Task: estimate the r2SCAN meta-GGA result for MoV7Ti4O28 (R3, no. 146).
Answer: modulus of rigidity 37 GPa and modulus of elasticity 93 GPa

Q: What does r2SCAN meta-GGA give for LaAu4In2 (I4/mmm)?
A: The modulus of rigidity is 29 GPa and the modulus of elasticity is 80 GPa.

Task: estimate the r²SCAN+rVV10 result for C49 TiSi2 (Cmcm, no. 63).
Answer: modulus of rigidity 118 GPa and modulus of elasticity 275 GPa
Measurements on TiSi2 (C49, Cmcm) find a Young's modulus of 142 GPa (film, wafer curvature). Measurements on TiSi2 (Fddd) find a shear modulus of 116.9 GPa (single crystal, Hill average of Nakamura's measured elastic constants).

Task: estimate the r2SCAN meta-GGA result for Fe3Ta2Ge (P63/mmc, no. 194).
Answer: modulus of rigidity 105 GPa and modulus of elasticity 266 GPa